PET-MAD-S 1.6 (machine-learned potential) run on IrRh2Sn(1 0 0) (No. 139), 5.9 Å thick film finished: γ_surf = 1.85 J/m^2
DFT-PBE run on MgLaGa (No. 189) finished: calculated density = 5.011 g cm⁻³, mean NN distance = 3.032 Å, lattice parameter along the a axis = 7.595 Å, c = 4.636 Å, average distance d_avg from Ga to the 9 nearest atoms = 3.109 Å; vs experiment: a = 7.602, c = 4.596 Å
DFT-PBEsol run on NaZnSb(1 0 0) (No. 129), 4.4 Å thick film finished: mean NN distance = 2.757 Å, extent of the slab's atomic coordinates along the surface normal = 2.328 Å, shortest nearest-neighbor distance = 2.632 Å
DFT-PBEsol run on Li4NiHg2Sn (R3m), Cu substituting for Ni, 1 in 4 finished: ΔE_sub = -0.04 eV
DFT-PBE run on WC-type VN (P-6m2), (11-20) surface, 4.1 Å film finished: density of states within about 0.2 eV of the Fermi energy = 1.016 states/eV per atom
vdW-DF-C09 run on ScAlN2 (No. 156) finished: calculated bandgap energy = 3.24 eV
PET-MAD-S 1.6+D3(BJ) (machine-learned potential) run on Ga2TeSe (R3m), sheet, 2 layers finished: cleavage energy = 0.30 J/m^2
DFT (LDA) run on hcp Ni finished: cell volume per atom = 10.1 Å3/atom; vs experiment: Ni (Fm-3m): volume 10.94 Å³/atom (293 K, diffraction)